{"formula": "nickel perrhenate", "sg": "P-3m1", "xc": "SCAN+rVV10", "reciprocal of the direction-averaged inverse hole effective mass [mₑ]": 3.337, "largest on-site spin moment [μ_B]": 1.702}
{"formula": "C11b Cr2Al", "sg": "I4/mmm", "case": "-1% uniaxial strain along [100]", "xc": "SCAN", "calculated bandgap energy [eV]": 0.00}
{"formula": "Ag2HgBr2I2", "sg": "P1", "case": "ε_biax = +0.75% in the (010) plane", "xc": "r2SCAN meta-GGA", "calculated bandgap energy [eV]": 1.58}
{"formula": "Na2In3Br2Cl3", "sg": "Cm", "xc": "PET-MAD-S 1.6 (machine-learned potential)", "cell volume per atom [A^3/atom]": 29.7}
{"formula": "ZrPd8", "sg": "I4/mmm", "xc": "PBEsol+DMFT", "largest paramagnetic-state d-shell local moment at long times [μ_B]": 0.044, "max. d-shell μ_inst [μ_B]": 0.700, "mass enhancement m*/m": 1.080}
{"formula": "LaNi4Zn2", "sg": "I4/mmm", "xc": "GGA-PBEsol", "compression modulus [GPa]": 131}
{"formula": "Ba3SiS5", "sg": "I4/mcm", "xc": "r2SCAN+D3(BJ)", "reciprocal of the direction-averaged inverse hole effective mass [mₑ]": 0.671}
{"formula": "K2CdGeTe4", "sg": "I-4", "xc": "SevenNet-0+D3(BJ) (machine-learned potential)", "remark": "doubtful: it relaxed to a cell whose proportions differ from the given one's by over 8%", "formation energy from the elements [eV/atom]": -0.56}
{"formula": "SrPbHgO2ICl", "sg": "Cm", "xc": "optB88-vdW", "effective mass of electrons [mₑ]": 1.11}
{"formula": "AgSnI3", "sg": "P1", "xc": "vdW-DF-cx", "calculated bandgap energy [eV]": 1.25}
{"formula": "BaCaCuAg", "sg": "Amm2", "xc": "r2SCAN meta-GGA", "cell volume per atom [A^3/atom]": 29.9}
{"formula": "Ti2PtS2Se4", "sg": "P3m1", "case": "cell parameters taken from Sn2PtS2Se4", "xc": "r2SCAN+rVV10", "wavenumber of the lowest-lying optical phonon at the Brillouin zone centre (negative if imaginary) [cm-1]": 18.21}
{"formula": "Ca2Ga3Ge", "sg": "Cm", "xc": "r2SCAN meta-GGA", "DOS within ~0.2 eV of EF [states/eV per atom]": 0.337, "direction-averaged Drude plasma frequency [eV]": 3.624, "ρ0λ averaged over transport directions [10⁻¹⁶ Ω m²]": 22.27}
{"formula": "gallium(III) phosphide", "sg": "P42/mnm", "xc": "DFT-LDA", "cell volume per atom [A^3/atom]": 20.7, "experiment": "GaP (F-43m): volume 20.24 Å³/atom (diffraction)"}
{"formula": "Ca3Zn2Ga", "sg": "P4/mmm", "case": "ε_biax = -0.5% in the (100) plane", "xc": "PET-OMAD-S (machine-learned potential)", "remark": "without LO-TO splitting", "highest-frequency Γ mode without LO–TO splitting [cm-1]": 180}
{"formula": "inverse Heusler Mn2RuSn", "xc": "HSE06 hybrid DFT", "DOS within ~0.2 eV of EF [states/eV per atom]": 0.285, "spin polarization near the Fermi level [%]": 49.30, "largest on-site spin moment [μ_B]": 4.228}
{"formula": "Mg2Cl3Br", "sg": "Pmm2", "xc": "r2SCAN+D3(BJ)", "formation energy from the elements [eV/atom]": -2.02}
{"formula": "φ-AgIn2", "sg": "I4/mcm", "case": "1 GPa", "xc": "GGA-PBEsol", "remark": "without LO-TO splitting", "highest-frequency Γ mode without LO–TO splitting [cm-1]": 179}
{"formula": "Mg3Sc3Au2", "sg": "P-62m", "case": "cell parameters taken from Mg3Sc3Rh2", "xc": "r2SCAN meta-GGA", "ρ(300 K) [μΩ-cm]": 41.5}
{"formula": "rock-salt cadmium(II) oxide", "case": "ε_biax = -1.5% in the (110) plane", "xc": "HSE06 hybrid DFT", "calculated min. direct gap [eV]": 2.257, "strain energy Es [meV/atom]": 4.052, "average in-plane stress (tensile positive) [GPa]": -3.340, "experiment": "CdO (Fm-3m): smallest direct gap 2.26 eV (polycrystal, optical, degenerate n-type, annealed at 900 C, Burstein-shifted, photocurrent spectroscopy)"}
{"formula": "Al5P2As3", "sg": "I-4m2", "xc": "DFT-LDA", "reciprocal of the direction-averaged inverse hole effective mass [mₑ]": 0.296}
{"formula": "LiRh2Ge", "sg": "Fm-3m", "xc": "AM05", "cell volume per atom [A^3/atom]": 12.4}
{"formula": "Sn2PtS4Se2", "sg": "C2/m", "xc": "rVV10", "cell volume per atom [A^3/atom]": 23.3}
{"formula": "Cd4ZnS2Te3", "sg": "R3m", "xc": "r2SCAN meta-GGA", "lattice parameter a [Å]": 4.377, "lattice constant c [Å]": 53.79, "mass per unit volume [g/cm^3]": 5.369, "mean distance to the closest neighbouring atom [Å]": 2.630}